Relaxed structures from a DFT study of Co on Zr's site in PbZrO3 (Pbam)

They can include metastable forms and reference structures, such as a clean host or a free molecule. Learned potentials proposed many of the starting structures, and made any amorphous part.

A periodic cell (CoO48Pb16Zr15, charge -5, net moment 2 μB), relaxed in DD-RSH-CAM:
80
Lattice="-5.9157 0 8.2202 5.9157 0 8.2202 0 11.8259 0" pbc="T T T"
Co 0.477 4.664 1.746
O 0.584 6.633 1.742
O 0.16 2.651 1.994
Zr -1.355 7.3 2.009
O -0.069 11.665 2.076
O -0.252 9.028 2.17
Pb 1.713 7.203 3.621
Pb -1.579 4.646 3.735
Pb -1.152 10.41 3.746
Pb 1.39 1.988 3.765
O -1.313 1.401 4.12
O 1.528 4.223 4.133
O -1.643 7.315 4.125
O 1.293 10.244 4.113
O 2.905 5.872 5.939
Zr -1.552 1.576 6.113
O 2.896 2.825 6.096
Zr 1.584 10.385 6.09
O 3.074 11.684 6.13
Zr 4.341 1.493 6.163
O 0.098 2.81 6.247
Zr 1.388 4.505 6.18
O -0.027 5.898 6.152
Zr -1.431 7.325 6.182
O -2.97 8.845 6.207
Zr -4.264 10.397 6.189
O -3.078 2.845 6.321
O -3.117 5.988 6.256
O 2.846 8.736 6.324
O -2.82 11.745 6.313
O -0.092 8.879 6.377
O 0.007 11.716 6.372
Pb -1.16 10.411 7.799
Pb 4.36 4.606 8.039
Pb 1.126 1.794 8.063
Pb -4.182 7.551 8.095
Pb 1.727 7.758 8.081
O 4.531 1.245 8.236
O -1.266 1.465 8.245
Pb -4.662 1.904 8.162
O 1.445 4.239 8.246
O 4.116 7.138 8.241
O 1.454 10.146 8.236
O -4.596 10.196 8.243
Pb 4.835 10.624 8.165
O -4.305 4.256 8.291
O -1.719 7.323 8.259
Pb -2.117 4.425 8.744
Zr -1.449 1.294 10.266
Zr 4.343 1.493 10.289
O 0.217 2.718 10.282
Zr 1.372 4.469 10.265
O -0.01 5.903 10.293
Zr -1.337 7.441 10.268
O -3.16 8.663 10.289
O 0.03 8.875 10.334
Zr -4.333 10.362 10.288
Zr 1.548 10.385 10.256
O 0.079 11.744 10.337
O -2.932 11.76 10.326
O -2.706 2.892 10.43
O 3.059 3.029 10.376
O 2.84 8.687 10.36
O 3.074 11.694 10.378
O -2.751 5.841 10.536
O 2.812 5.916 10.556
Pb 1.857 7.532 12.086
Pb 1.171 1.817 12.222
Pb -2.04 4.425 12.179
O -1.531 7.539 12.343
O -1.154 1.448 12.373
O 1.22 4.16 12.379
O 1.35 10.214 12.38
Pb -0.978 10.247 12.585
Zr -1.472 7.354 14.331
Zr 1.475 4.498 14.357
O -0.126 8.897 14.396
O -0.037 11.655 14.43
O -0.116 5.803 14.634
O 0.036 2.842 14.659

A periodic cell (CoO48Pb16Zr15, charge -4, net moment 1 μB), relaxed in DD-RSH-CAM with forces of up to 0.14 eV/Å left:
80
Lattice="-5.9157 0 8.2202 5.9157 0 8.2202 0 11.8259 0" pbc="T T T"
O -0.256 9.077 1.874
O 0.187 2.677 1.981
Zr -1.467 7.429 2.094
O 0.309 6.468 2.233
Co 0.748 4.549 2.285
O -0.027 11.778 2.387
Pb -1.61 4.236 3.995
Pb 1.752 7.58 4.038
O -1.345 1.772 4.108
Pb 1.106 1.751 4.094
O 1.674 4.29 4.097
O -1.745 7.475 4.114
O 1.312 10.002 4.111
Pb -1.088 10.379 4.3
O -0.004 11.784 5.822
O 3.031 2.968 6.007
O 3.016 11.788 6.049
O 0.162 2.812 6.124
Zr 1.435 4.508 6.15
O -0.034 5.901 6.05
O -3.117 8.799 6.078
O -2.874 11.767 6.054
Zr -1.554 1.498 6.184
Zr 4.388 1.5 6.195
O -3.038 5.965 6.238
Zr -1.463 7.29 6.2
O -0.213 8.999 6.189
Zr -4.333 10.429 6.208
Zr 1.576 10.437 6.158
O -2.924 2.925 6.274
O 2.859 5.996 6.29
O 2.787 8.786 6.298
Pb 1.901 7.518 8.087
O -1.145 1.379 8.206
O 4.631 1.393 8.221
Pb 1.201 1.876 8.194
O 1.409 4.211 8.204
O -4.311 4.279 8.212
O 4.262 7.486 8.211
O -1.525 7.627 8.215
Pb -1.136 9.97 8.181
Pb 4.789 10.059 8.155
O -4.687 10.434 8.212
O 1.225 10.353 8.199
Pb -4.653 1.976 8.314
Pb -2.047 4.378 8.54
Pb 4.345 4.44 8.506
Pb -4.258 7.162 8.676
O -2.835 5.954 10.003
O 3.045 5.822 10.121
Zr -1.468 1.298 10.24
O 0.309 2.703 10.204
O -2.608 2.964 10.227
O 3.199 3.09 10.242
O 2.741 8.724 10.201
O -0.201 9.028 10.178
Zr 4.388 1.374 10.254
Zr 1.433 4.484 10.273
O 0.049 5.933 10.267
Zr -1.341 7.351 10.304
O -3.27 8.66 10.272
Zr -4.431 10.412 10.27
Zr 1.539 10.378 10.263
O -2.933 11.752 10.337
O 2.94 11.801 10.331
O 0.02 11.745 10.601
Pb -1.995 4.117 12.152
O -1.255 1.708 12.307
Pb 1.117 1.74 12.323
O 1.373 4.192 12.303
O -1.684 7.464 12.326
O 1.321 10.031 12.335
Pb 1.824 7.701 12.523
Pb -1.048 10.381 12.458
O -0.021 11.752 14.075
Zr 1.453 4.49 14.344
Zr -1.408 7.289 14.349
O -0.036 5.871 14.423
O -0.194 8.967 14.428
O 0.164 2.796 14.5

A periodic cell (CoO48Pb16Zr15, charge -1), relaxed in DD-RSH-CAM:
80
Lattice="-5.9157 0 8.2202 5.9157 0 8.2202 0 11.8259 0" pbc="T T T"
O 0.1 5.824 1.907
O -0.118 8.9 1.881
O 0.029 0.058 1.995
O 0.237 2.994 1.956
Zr -1.322 7.248 2.102
O 1.624 4.295 3.95
Pb 1.138 1.936 4.019
O -1.284 1.694 4.069
O -1.647 7.427 4.075
O 1.277 10.162 4.106
Pb -1.851 4.215 4.309
Pb 1.796 7.569 4.372
Pb -1.113 10.224 4.431
O -2.989 0.027 6.017
O 3.1 3.071 5.979
O 2.91 5.972 5.989
O -3.078 8.821 5.976
O -0.095 11.717 6.029
O 0.201 2.828 6.09
O -2.797 3.052 6.083
O -2.94 5.855 6.11
O 0.013 5.917 6.072
O 2.762 8.776 6.103
O -0.199 8.953 6.134
O 3.019 11.818 6.128
Zr -1.528 1.427 6.168
Zr 4.361 1.511 6.195
Zr 1.449 4.516 6.168
Zr -1.455 7.274 6.203
Zr -4.356 10.385 6.209
Zr 1.574 10.459 6.185
O -1.281 1.598 8.19
O 4.643 1.622 8.221
Pb 1.116 1.881 8.245
O 1.602 4.248 8.167
O -1.658 7.508 8.209
O 4.25 7.555 8.205
O 1.278 10.205 8.201
O -4.654 10.341 8.194
O -4.293 4.344 8.276
Pb -1.129 9.992 8.276
Pb 4.814 10.022 8.331
Pb 1.87 7.557 8.439
Pb -4.751 1.747 8.505
Pb -1.923 4.326 8.464
Pb 4.407 4.299 8.699
Pb -4.215 7.257 8.669
O 0.147 2.878 10.134
O -3.014 5.829 10.1
O 3.023 5.867 10.062
O -0.167 8.919 10.13
O -2.976 0.016 10.241
O -2.899 3.102 10.201
O 3.177 3.084 10.217
Co -4.394 4.428 10.219
O 0.001 5.912 10.227
O -3.158 8.712 10.2
O 2.752 8.703 10.249
Zr 4.329 1.341 10.292
Zr -1.506 1.375 10.273
Zr 1.407 4.481 10.293
Zr -1.419 7.348 10.316
Zr -4.368 10.399 10.3
Zr 1.491 10.413 10.279
O -0.04 11.793 10.283
O 2.933 11.801 10.28
O -1.307 1.71 12.283
Pb -1.964 4.214 12.283
O 1.669 4.339 12.32
O -1.664 7.515 12.32
O 1.246 10.097 12.297
Pb 1.874 7.692 12.376
Pb 1.118 1.586 12.599
Pb -1.135 10.276 12.603
O -0.006 0.011 14.059
O 0.213 2.805 14.347
Zr 1.402 4.499 14.425
O -0.003 5.913 14.396
Zr -1.411 7.302 14.388
O -0.234 9.042 14.382

A periodic cell (CoO48Pb16Zr15, charge -1, net moment 4 μB), relaxed in DD-RSH-CAM with forces of up to 0.14 eV/Å left:
80
Lattice="-5.9157 0 8.2202 5.9157 0 8.2202 0 11.8259 0" pbc="T T T"
O 0.019 5.908 1.875
O -0.141 8.937 1.879
O 0.046 0.076 1.993
O 0.244 2.993 1.962
Co 1.456 4.465 2.054
Zr -1.377 7.321 2.093
O -1.257 1.686 4.07
Pb 1.142 1.879 4.105
O 1.635 4.272 4.051
O -1.665 7.457 4.079
O 1.263 10.164 4.096
Pb -1.855 4.232 4.303
Pb 1.806 7.561 4.367
Pb -1.115 10.231 4.423
O -2.967 0.012 6.022
O 3.114 3.053 6.011
O 2.902 5.978 6.039
O -3.095 8.806 5.993
O -0.067 11.736 6.006
O 0.213 2.809 6.105
O -2.781 3.042 6.059
O -2.942 5.86 6.073
O 0.006 5.917 6.091
O 2.757 8.771 6.072
O -0.214 8.967 6.136
O 3.02 11.811 6.122
Zr -1.521 1.424 6.173
Zr 4.374 1.492 6.203
Zr 1.447 4.521 6.181
Zr -1.464 7.276 6.203
Zr -4.349 10.391 6.202
Zr 1.575 10.447 6.181
O -1.267 1.596 8.19
O 4.679 1.607 8.221
O 1.602 4.223 8.188
O -4.265 4.291 8.203
O -1.677 7.516 8.213
O 4.22 7.589 8.191
O 1.286 10.201 8.203
O -4.656 10.334 8.189
Pb 1.139 1.854 8.264
Pb -1.124 9.996 8.29
Pb 4.819 10.06 8.301
Pb 1.858 7.544 8.425
Pb -4.749 1.752 8.484
Pb -1.937 4.286 8.453
Pb -4.217 7.312 8.644
Pb 4.347 4.351 8.676
O 2.992 5.887 10.034
O -3.054 5.844 10.093
O -0.176 8.915 10.133
O 0.191 2.841 10.158
O -2.791 3.067 10.224
O 3.197 3.095 10.213
O -0.021 5.894 10.227
O -3.179 8.71 10.2
O -2.956 11.819 10.241
Zr -1.505 1.372 10.274
Zr 4.346 1.355 10.293
Zr 1.403 4.48 10.289
Zr -1.423 7.338 10.314
O 2.733 8.697 10.253
Zr -4.374 10.411 10.299
Zr 1.508 10.42 10.28
O -0.022 11.776 10.288
O 2.952 11.804 10.275
O -1.296 1.69 12.293
Pb -1.937 4.159 12.316
O 1.686 4.327 12.298
O -1.679 7.498 12.316
O 1.253 10.098 12.299
Pb 1.852 7.694 12.396
Pb 1.129 1.597 12.573
Pb -1.125 10.285 12.58
O 0.003 0.003 14.068
O 0.212 2.804 14.315
Zr 1.399 4.503 14.404
O -0.007 5.917 14.394
Zr -1.416 7.308 14.386
O -0.235 9.038 14.371

A periodic cell (CoO48Pb16Zr15, charge -1, net moment 2 μB), relaxed in DD-RSH-CAM with forces of up to 0.11 eV/Å left:
80
Lattice="-5.9157 0 8.2202 5.9157 0 8.2202 0 11.8259 0" pbc="T T T"
O 0.044 5.991 1.858
O -0.165 8.959 1.881
O 0.316 3.012 2.035
O 0.064 0.107 2.135
Co 1.459 4.498 2.055
Zr -1.424 7.332 2.094
Pb 1.133 1.85 3.968
O 1.66 4.317 4.023
O -1.262 1.741 4.065
O -1.661 7.465 4.095
O 1.286 10.096 4.114
Pb -1.85 4.146 4.181
Pb 1.786 7.681 4.251
Pb -1.163 10.203 4.427
O -2.949 0.008 6.016
O 3.141 3.063 6.031
O -3.078 8.827 5.996
O -0.063 11.739 5.967
O -2.779 3.045 6.054
Zr 1.451 4.518 6.13
O -2.976 5.899 6.134
O 0.012 5.909 6.146
O 2.723 8.752 6.147
O 3.022 11.82 6.143
Zr -1.508 1.44 6.175
Zr 4.384 1.491 6.197
O 0.216 2.817 6.158
O 2.919 5.966 6.234
Zr -1.46 7.251 6.207
O -0.231 8.983 6.168
Zr -4.345 10.4 6.21
Zr 1.569 10.478 6.175
O -1.258 1.519 8.198
O 4.693 1.605 8.237
Pb 1.149 1.871 8.207
O 1.672 4.21 8.187
O -4.281 4.266 8.247
O -1.639 7.559 8.225
Pb 1.88 7.56 8.183
O 4.239 7.613 8.181
Pb -1.146 9.957 8.222
Pb 4.795 10.01 8.242
O 1.248 10.218 8.201
O -4.652 10.356 8.206
Pb -4.744 1.883 8.392
Pb -1.905 4.321 8.518
Pb 4.152 4.376 8.543
Pb -4.327 7.265 8.679
O 2.995 5.855 10.036
O 0.201 2.841 10.137
O -3.059 5.821 10.068
O 3.208 3.091 10.249
O -0.095 5.852 10.224
O 2.737 8.699 10.25
O -0.215 8.942 10.197
Zr -1.475 1.336 10.265
Zr 4.332 1.343 10.269
O -2.712 3.044 10.259
Zr 1.372 4.496 10.287
Zr -1.439 7.362 10.301
O -3.241 8.653 10.263
Zr -4.403 10.433 10.287
Zr 1.522 10.372 10.267
O -2.931 11.787 10.312
O 2.956 11.789 10.281
O 0.011 11.774 10.445
O -1.269 1.723 12.311
Pb -1.903 4.127 12.264
O 1.66 4.33 12.299
O -1.73 7.463 12.325
O 1.28 10.067 12.309
Pb 1.852 7.696 12.428
Pb 1.126 1.574 12.533
Pb -1.068 10.314 12.494
O 0.014 11.823 14.047
O 0.249 2.781 14.378
Zr 1.434 4.501 14.394
O 0 5.896 14.394
Zr -1.405 7.285 14.355
O -0.22 9.018 14.388

A periodic cell (CoO48Pb16Zr15, charge +3, net moment 4 μB), relaxed in DD-RSH-CAM with forces of up to 0.10 eV/Å left:
80
Lattice="-5.9157 0 8.2202 5.9157 0 8.2202 0 11.8259 0" pbc="T T T"
O 0.228 2.97 1.803
O -0.13 8.914 1.758
Co 1.378 4.659 1.958
O -0.282 5.666 2.052
Zr -1.404 7.381 2.061
O 0.063 0.018 2.481
O 1.531 4.179 3.932
Pb -1.734 4.365 3.856
Pb 1.069 1.423 4.096
O -1.3 1.81 4.111
O -1.679 7.634 4.097
O 1.402 9.457 4.088
Pb -1.23 10.265 4.368
Pb 1.969 7.377 4.487
O 0.158 11.806 5.637
O 3.005 5.88 5.723
O 0.385 6.284 5.662
O -2.845 5.846 6
O 3.039 11.705 5.967
O 3.038 3.039 6.141
O -2.779 11.704 6.067
Zr -1.542 1.518 6.159
Zr 4.346 1.456 6.173
Zr 1.516 4.386 6.23
Zr -1.379 7.313 6.164
Zr 1.551 10.336 6.217
Zr -4.329 10.414 6.179
O 0.126 2.909 6.325
O 2.648 8.564 6.297
O -3.145 8.688 6.275
O -0.322 9.116 6.305
O -2.892 2.948 6.489
Pb -4.788 1.58 8.011
O -1.162 1.244 8.221
O 4.687 1.245 8.234
O 1.673 4.593 8.209
O -1.695 7.114 8.227
O 4.132 7.147 8.195
Pb -4.075 7.458 8.164
Pb 4.817 10.206 8.198
O 1.253 10.469 8.196
O -4.69 10.553 8.234
Pb 1.122 1.636 8.313
Pb -1.834 4.282 8.288
Pb -1.218 10.201 8.301
O -4.106 4.768 8.4
Pb 1.807 7.5 8.36
Pb 4.233 4.507 8.471
O -2.995 8.857 9.873
O 2.792 8.732 10.107
O -0.138 8.911 10.115
O 0.3 2.754 10.161
O -2.631 3.147 10.171
O 3.34 3.144 10.194
Zr 4.348 1.328 10.283
Zr -1.601 1.358 10.283
Zr 1.331 4.551 10.313
Zr -1.466 7.449 10.314
Zr -4.379 10.269 10.278
Zr 1.528 10.358 10.298
O 2.892 0.035 10.394
O -0.244 5.777 10.414
O 2.868 5.921 10.419
O -3 11.785 10.516
O -0.003 11.789 10.53
O -3.426 6.235 10.934
Pb 1.097 1.578 12.19
Pb -1.823 4.227 12.167
O -1.261 1.739 12.328
O 1.598 4.18 12.345
Pb 1.882 7.55 12.419
O -1.7 7.777 12.369
O 1.358 10.032 12.354
Pb -1.128 10.337 12.467
O 0.077 0.048 14.192
Zr 1.478 4.472 14.361
O 0.113 5.964 14.354
Zr -1.323 7.313 14.41
O 0.154 2.883 14.638
O -0.218 9.021 14.557

A periodic cell (CoO48Pb16Zr15, charge +3), relaxed in DD-RSH-CAM with forces of up to 0.16 eV/Å left:
80
Lattice="-5.9157 0 8.2202 5.9157 0 8.2202 0 11.8259 0" pbc="T T T"
O -0.316 9.179 1.89
O 0.327 2.789 2.023
Zr -1.438 7.465 2.117
O 0.219 0.116 2.62
O 0.276 6.484 2.744
Pb 1.945 7.281 3.663
Pb 0.723 1.769 4.034
O 1.687 3.677 3.971
O -1.43 1.843 4.058
O -1.835 7.716 4.148
O 1.436 9.514 4.096
Pb -1.118 10.337 4.152
Pb -1.884 4.591 4.273
O 0.288 0.177 5.437
O 2.619 6.03 5.38
O -3.036 5.906 5.995
O -0.12 5.872 6.021
O 3.096 11.733 5.987
O 0.17 2.841 6.062
Zr 1.619 10.337 6.115
O -2.782 11.76 6.063
Zr 4.346 1.511 6.189
Zr -1.585 1.569 6.191
Zr 1.369 4.482 6.17
Zr -1.401 7.409 6.178
Zr -4.302 10.483 6.194
O -2.834 3.067 6.342
O 3.18 3.177 6.294
O -3.245 8.696 6.297
O -0.262 9.115 6.294
O 2.845 8.787 6.497
O 1.743 4.681 8.139
O 1.201 10.592 8.131
O -1.156 1.277 8.17
O 4.765 1.341 8.23
O 4.183 7.118 8.203
O -1.799 7.227 8.217
Pb -4.169 7.552 8.167
Pb 4.752 10.253 8.155
Pb -4.701 1.812 8.276
Pb 1.829 7.557 8.292
Pb -1.103 10.313 8.261
O -4.632 10.382 8.255
Pb 1.155 1.54 8.424
O -4.301 4.404 8.374
Pb -1.954 4.434 8.385
Pb 4.087 4.43 8.363
O 3.042 2.992 9.996
O 2.768 8.743 10.043
O -0.127 8.969 10.028
O 0.178 2.861 10.114
O -2.844 2.965 10.062
O -3.275 8.514 10.128
Zr 4.294 1.479 10.216
Zr -1.303 7.407 10.206
O 3.06 11.765 10.25
Zr -1.531 1.383 10.294
Co -4.245 4.124 10.33
Zr 1.423 4.5 10.303
O 0.004 5.917 10.307
Zr -4.369 10.355 10.303
Zr 1.554 10.408 10.284
O 0.068 0.026 10.36
O 3.139 5.776 10.423
O -2.862 11.691 10.403
O -3.007 5.617 10.594
O -1.806 7.66 12.228
O -1.274 1.649 12.322
Pb -1.847 4.374 12.32
O 1.413 10.096 12.323
O 1.605 4.2 12.356
Pb 1.122 1.748 12.465
Pb 1.766 7.661 12.542
Pb -1.102 10.483 12.529
O 0.035 11.782 14.148
O -0.187 5.842 14.293
Zr -1.484 7.417 14.345
O -0.223 8.945 14.424
O 0.218 2.788 14.452
Zr 1.33 4.538 14.467

A periodic cell (CoO48Pb16Zr15, charge +3, net moment 4 μB), relaxed in DD-RSH-CAM with forces of up to 0.10 eV/Å left:
80
Lattice="-5.9157 0 8.2202 5.9157 0 8.2202 0 11.8259 0" pbc="T T T"
O 0.219 2.946 1.92
O -0.348 9.258 1.936
Zr -1.451 7.48 2.106
O 0.32 0.22 2.639
O 0.249 6.545 2.764
Pb 1.93 7.309 3.711
Pb 0.772 1.708 4.111
O -1.365 1.868 4.084
O 1.653 3.575 4.09
O 1.441 9.51 4.102
Pb -1.167 10.263 4.139
Pb -1.879 4.586 4.189
O -1.835 7.794 4.15
O 2.611 6.018 5.4
O 0.262 0.162 5.518
O -3.031 5.908 5.921
O 3.074 11.738 5.948
O -0.126 5.862 6.026
Zr 1.595 10.331 6.118
O -2.805 11.749 6.08
Zr -1.574 1.521 6.199
Zr 4.356 1.498 6.19
O 0.163 2.821 6.246
Zr 1.349 4.465 6.2
Zr -1.416 7.395 6.184
Zr -4.318 10.464 6.205
O 3.217 3.181 6.332
O -3.257 8.683 6.325
O -0.262 9.091 6.295
O -2.816 3.037 6.387
O 2.826 8.777 6.486
O 1.219 10.562 8.136
O -1.14 1.201 8.177
O 4.769 1.27 8.231
Pb -4.707 1.815 8.244
Pb -1.92 4.327 8.236
O -4.269 4.505 8.238
O 1.756 4.689 8.162
O 4.201 7.137 8.204
O -1.812 7.205 8.223
Pb -4.149 7.486 8.178
Pb 4.725 10.302 8.193
Pb 4.113 4.427 8.343
Pb 1.813 7.593 8.284
Pb -1.104 10.316 8.281
O -4.674 10.435 8.268
Pb 1.162 1.572 8.374
O -2.8 2.925 9.97
O 3.066 3.006 10
O 2.775 8.753 10.025
O -0.13 8.964 10.047
O 0.19 2.858 10.091
O -3.288 8.521 10.114
Zr 4.333 1.527 10.223
Zr -1.309 7.412 10.213
Zr -1.527 1.372 10.284
Co -4.288 4.184 10.255
Zr 1.405 4.503 10.281
O -0.012 5.916 10.349
Zr -4.35 10.345 10.297
Zr 1.59 10.438 10.291
O 3.136 11.752 10.289
O 0.121 0.038 10.383
O -2.814 11.641 10.398
O 3.144 5.796 10.459
O -3.126 5.635 10.666
O -1.83 7.672 12.23
O -1.281 1.681 12.321
O 1.625 4.16 12.322
O 1.458 10.095 12.324
Pb 1.109 1.718 12.417
Pb -1.864 4.357 12.36
Pb 1.763 7.67 12.533
Pb -1.124 10.449 12.531
O 0.026 11.78 14.129
O -0.209 5.835 14.24
Zr 1.318 4.542 14.4
Zr -1.488 7.429 14.351
O -0.219 8.944 14.379
O 0.221 2.78 14.454

A periodic cell (CoO48Pb16Zr15, net moment 5 μB), relaxed in DD-RSH-CAM with forces of up to 0.14 eV/Å left:
80
Lattice="-5.9157 0 8.2202 5.9157 0 8.2202 0 11.8259 0" pbc="T T T"
O 0.084 5.847 2.037
O -0.191 8.963 1.958
O 0.349 2.917 2.077
O 0.045 0.056 2.313
Pb 1.121 1.626 3.886
Pb -1.805 4.117 3.986
O -1.262 1.743 4.079
O 1.731 4.404 4.077
O -1.686 7.364 4.119
Pb 1.772 7.717 4.097
O 1.304 10.065 4.122
Pb -1.11 10.325 4.339
O -0.025 11.765 5.898
O -2.905 11.807 6.034
O -2.778 3.054 6.117
Zr 1.403 4.463 6.081
O 2.676 8.681 6.149
O -3.142 8.774 6.058
O 3.011 11.808 6.144
Zr 4.403 1.444 6.188
Zr -1.519 1.474 6.168
O 0.203 2.834 6.215
O 3.194 3.119 6.175
Zr -1.447 7.292 6.162
O -0.248 8.998 6.223
Zr -4.346 10.441 6.19
Zr 1.56 10.459 6.187
O 0.082 5.985 6.262
O -2.969 5.919 6.408
O 2.954 5.905 6.498
Pb 1.793 7.399 7.945
Pb 4.019 4.396 8.122
O -1.224 1.462 8.218
O 4.712 1.548 8.234
Pb 1.155 1.844 8.221
O -4.287 4.208 8.23
O 1.663 4.18 8.217
O -1.698 7.613 8.24
O 4.258 7.626 8.205
Pb -1.15 9.998 8.206
Pb 4.81 9.989 8.19
O 1.223 10.314 8.223
O -4.668 10.352 8.212
Pb -4.732 1.915 8.295
Pb -1.923 4.381 8.345
Pb -4.084 7.328 8.407
O -3.035 5.836 9.983
O 3.004 5.862 10.051
Zr -1.526 1.395 10.247
Zr 4.34 1.376 10.246
O 0.233 2.798 10.23
O -0.068 5.859 10.219
O -0.229 8.97 10.244
O -2.737 3.082 10.271
O 3.186 3.062 10.316
Co -4.385 4.412 10.282
Zr 1.416 4.519 10.278
Zr -1.413 7.342 10.307
Zr 4.327 7.455 10.297
O -3.218 8.68 10.302
Zr -4.406 10.404 10.268
Zr 1.523 10.398 10.256
O 2.935 11.824 10.303
O 2.762 8.752 10.368
O -2.959 11.813 10.363
O -0.026 11.78 10.585
O -1.32 1.749 12.326
Pb -1.854 4.124 12.259
O 1.705 4.371 12.314
O -1.778 7.363 12.33
O 1.282 10.076 12.328
Pb -1.069 10.381 12.343
Pb 1.097 1.631 12.373
Pb 1.77 7.754 12.448
O -0.002 11.816 14.065
O 0.228 2.81 14.391
Zr 1.442 4.491 14.369
O -0.015 5.896 14.414
Zr -1.394 7.322 14.354
O -0.21 8.983 14.41

A periodic cell (CoO48Pb16Zr15, charge +2, net moment 5 μB), relaxed in DD-RSH-CAM with forces of up to 0.16 eV/Å left:
80
Lattice="-5.9157 0 8.2202 5.9157 0 8.2202 0 11.8259 0" pbc="T T T"
O 0.245 3.009 1.948
O -0.184 8.996 1.875
Co 1.228 4.686 2.092
Zr -1.436 7.387 2.06
O -0.076 5.877 2.186
O 0.056 0.083 2.312
Pb -1.837 4.361 3.863
O 1.639 4.22 4.011
O -1.314 1.791 4.117
O -1.685 7.673 4.126
O 1.315 10.037 4.104
Pb 1.105 1.441 4.216
Pb -1.067 10.182 4.229
Pb 1.813 7.54 4.343
O 0.019 11.823 5.813
O -3.038 5.958 5.88
O 2.959 0.042 6.027
O 2.881 5.967 6.009
Zr 1.386 4.48 6.077
O -0.002 5.922 6.061
O -2.947 0.051 6.163
Zr -1.507 1.493 6.181
Zr 4.422 1.453 6.158
O 3.211 3.134 6.2
Zr -1.452 7.285 6.181
O 2.714 8.724 6.245
Zr -4.326 10.413 6.164
Zr 1.57 10.426 6.188
O 0.257 2.766 6.277
O -0.243 8.994 6.284
O -3.137 8.754 6.405
O -2.719 3.128 6.562
Pb -4.716 1.564 8.124
O -1.078 1.198 8.213
O 4.737 1.484 8.242
Pb 1.216 1.708 8.217
Pb 4.047 4.258 8.198
O 1.72 4.446 8.202
O 4.18 7.3 8.207
Pb 1.846 7.504 8.2
Pb -4.164 7.58 8.203
Pb 4.813 10.119 8.192
Pb -1.132 10.291 8.18
O -4.731 10.527 8.21
O 1.219 10.518 8.204
O -4.245 4.667 8.314
O -1.846 6.905 8.254
Pb -2.077 4.389 8.354
O -2.594 3.095 10.029
O -3.102 8.76 9.979
O -0.153 8.956 10.04
O 2.771 8.723 10.107
Zr -1.469 1.326 10.247
O 0.306 2.738 10.175
O 3.239 3.115 10.19
Zr 4.344 1.348 10.302
Zr 1.367 4.512 10.262
O -0.057 5.884 10.325
Zr -1.383 7.441 10.282
Zr 1.549 10.347 10.285
Zr -4.361 10.382 10.275
O -2.945 11.818 10.343
O 2.921 0.009 10.355
O -3.071 5.874 10.42
O 2.932 5.903 10.511
O -0.002 11.755 10.611
Pb 1.147 1.655 12.218
O -1.307 1.8 12.308
O 1.654 4.124 12.335
Pb -1.94 4.169 12.282
O -1.723 7.581 12.295
Pb 1.858 7.443 12.379
O 1.341 10.032 12.353
Pb -1.048 10.326 12.47
O -0.034 11.78 14.145
O -0.032 5.859 14.28
Zr 1.407 4.492 14.385
Zr -1.403 7.288 14.364
O 0.285 2.769 14.513
O -0.204 8.969 14.517

A periodic cell (CoO48Pb16Zr15, charge +5, net moment 4 μB), relaxed in DD-RSH-CAM:
80
Lattice="-5.9157 0 8.2202 5.9157 0 8.2202 0 11.8259 0" pbc="T T T"
O -0.319 9.139 1.841
O 0.21 3.413 1.853
Zr -1.38 7.427 2.094
O 0.124 0.086 2.487
O 0.447 6.423 2.615
Pb 1.978 7.423 3.755
O 1.543 4.168 4.014
O -1.307 1.804 4.104
Pb -1.82 4.372 4.058
O -1.739 7.676 4.135
O 1.445 9.505 4.098
Pb 1.063 1.431 4.188
Pb -1.215 10.266 4.235
O 2.626 6.115 5.418
O 0.101 11.809 5.646
O -2.951 5.851 5.984
O 2.928 11.814 6.002
O -2.873 11.72 6.051
Zr -1.568 1.448 6.16
Zr 4.283 1.464 6.17
O 3.169 3.19 6.169
Zr 1.386 4.441 6.237
O -0.116 5.796 6.197
Zr -1.386 7.321 6.151
Zr 1.552 10.283 6.188
Zr -4.402 10.376 6.177
O -0.268 9.04 6.292
O 0.15 2.843 6.397
O -2.852 3.008 6.442
O -3.251 8.622 6.415
O 2.842 8.773 6.535
Pb -4.808 1.488 7.994
Pb -1.78 4.414 7.953
O -1.155 1.091 8.19
O 1.847 4.646 8.2
O -1.751 7.142 8.235
O 4.226 7.08 8.21
Pb -3.996 7.384 8.179
Pb 4.68 10.224 8.158
Pb -1.186 10.258 8.214
O 1.168 10.519 8.196
O -4.703 10.566 8.237
O 4.714 1.343 8.261
Pb 1.118 1.553 8.27
O -4.251 5.087 8.28
Pb 1.832 7.451 8.299
Pb 4.149 4.392 8.514
O 0.101 2.862 10.027
O -2.867 3.089 9.985
O -3.336 8.518 10.036
O 2.736 8.634 10.117
O -0.222 9.007 10.147
O 3.105 2.984 10.151
Zr -1.284 7.308 10.236
Zr -4.459 10.37 10.23
Zr -1.485 1.309 10.294
Zr 4.282 1.333 10.304
Zr 1.407 4.388 10.289
Co -4.318 4.749 10.275
Zr 1.523 10.332 10.277
O 3.264 5.7 10.415
O 0.16 5.977 10.354
O 3.018 11.699 10.362
O -2.903 11.694 10.458
O 0.033 11.81 10.53
O -2.879 5.855 10.669
O -1.282 1.698 12.335
O 1.627 4.198 12.333
O -1.768 7.823 12.253
O 1.36 9.999 12.348
Pb -1.17 10.283 12.275
Pb 1.821 7.543 12.384
Pb 1.071 1.56 12.491
Pb -1.766 4.379 12.508
O -0.212 5.828 14.123
O 0.089 0.092 14.244
Zr 1.332 4.549 14.335
Zr -1.474 7.431 14.378
O 0.218 2.826 14.5
O -0.216 8.966 14.516
